First-principles data

Rb<sub>2</sub>CuVS<sub>4</sub> (Fddd, #70) / vdW-DF2 / lattice parameter along the a axis 5.596 Å / lattice constant b 13.651 Å / lattice constant c 23.848 Å; vs experiment: a = 5.448, b = 13.31, c = 23.431 Å (X-ray diffraction, on the paper's own axes)
MnP-type PdGe / r2SCANh / lattice parameter along the a axis 5.747 Å / lattice constant b 3.567 Å / lattice constant c 6.229 Å; vs experiment: a = 5.782, b = 3.481, c = 6.259 Å (diffraction, on the paper's own axes)
cubic GaN / AM05 / lattice parameter along the a axis 4.502 Å; vs experiment: a = 4.511 Å (cubic (c-GaN), 300 K)
RbPSe<sub>6</sub> (Pca2<sub>1</sub>, #29) / DFT-LDA / lattice parameter along the a axis 11.529 Å / lattice constant b 6.631 Å / lattice constant c 10.955 Å; vs experiment: a = 11.776, b = 6.858, c = 11.46 Å (293 K, diffraction, on the paper's own axes)
CrP<sub>4</sub> (C2/c, #15) / B3LYP / lattice parameter along the a axis 5.262 Å / lattice constant b 11.062 Å / lattice constant c 6.167 Å / lattice angle β 112.16 °; vs experiment: a = 5.192, b = 10.761, c = 5.77 Å (powder X-ray diffraction, on the paper's own axes)
rhombohedral BiFeO<sub>3</sub> / HSE06+D3 / lattice parameter along the a axis 5.533 Å / lattice constant c 13.727 Å; vs experiment: a = 5.58, c = 13.874 Å (rhombohedral R3c, powder, XRD Rietveld)
niningerite (MgS) / r2SCAN+D3 / lattice parameter along the a axis 5.170 Å; vs experiment: a = 5.2 Å (cubic, 298 K)
wolframite-type MgWO<sub>4</sub> (P2/c, #13) / DFT (r2SCAN) / lattice parameter along the a axis 4.678 Å / lattice constant b 5.678 Å / lattice angle β 90.52 °; vs experiment: a = 4.688 Å (single crystal, 293 K, single-crystal X-ray diffraction, on the paper's own axes)
3R-LaCuO<sub>2</sub> / HSE06+D3 / lattice parameter along the a axis 3.795 Å / lattice constant c 16.931 Å; vs experiment: a = 3.833, c = 17.092 Å (delafossite)
Hg<sub>3</sub>AsS<sub>4</sub>Cl (P6<sub>3</sub>mc, #186) / revPBE (remark: it relaxed far from the starting structure) / lattice parameter along the a axis 7.587 Å / lattice constant c 13.637 Å; vs experiment: a = 7.451, c = 9.003 Å (hexagonal)
Na2Ti3O7 (P21/m) / B3LYP / lattice parameter along the a axis 8.632 Å / lattice constant b 3.790 Å / lattice constant c 9.239 Å / lattice angle β 101.77 °
A15 Mo3Si (Pm-3n) / RPBE / lattice parameter along the a axis 4.928 Å; vs experiment: a = 4.886 Å (diffraction)